Calculated properties

hexagonal Mn3Sn [P63/mmc, no. 194] | HSE06 | volume: 18.4 Å³ per atom [experiment: volume = 15.77 Å³/atom (diffraction)]
monoclinic C4H12CuN2O4 [P21/c, no. 14] | HSE06+D3 | volume: 8.3 Å³ per atom [experiment: volume = 8.71 Å³/atom (295 K, diffraction)]
orthorhombic Fe3CoPtNi7 [Pmmm, no. 47], (001) in-plane biaxial strain of +0.5% | EAM (force field) | volume: 11.3 Å³ per atom
monoclinic TaSn2PtS8 [P2/m, no. 10], (001) in-plane biaxial strain of +1% | rev-vdW-DF2 | volume: 21.6 Å³ per atom
triclinic ordered Ta1.5Nb0.5O5 [P1, no. 1], uniaxial strain ∥ [100]: -1.5% | r2SCAN | volume: 12.0 Å³ per atom
monoclinic Ta2Nb2Ru5Co [Cm, no. 8], Cm ordering, 80% unlike pairs | PBEsol (remark: doubtful: it relaxed to a cell whose proportions differ from the given one's by over 8%) | volume: 14.8 Å³ per atom
LiBi2NbO6 [P21/c] | HSE06 | volume: 12.8 Å³ per atom
MoB4 [Immm] | PBEsol | volume: 8.4 Å³ per atom
Al5N3PBi [R3m] | PBEsol | volume: 15.2 Å³ per atom
tetragonal WAl8 [I4/mmm, no. 139], (001) in-plane biaxial strain of +1% | r2SCAN+rVV10 | volume: 15.7 Å³ per atom
orthorhombic Cu2ZnGeTe4 [Ama2, no. 40], uniaxial strain ∥ [010]: +1.5% | PBEsol | volume: 26.8 Å³ per atom
orthorhombic Ca2Co3Ge2 [Pmma, no. 51] | PBE | volume: 18.4 Å³ per atom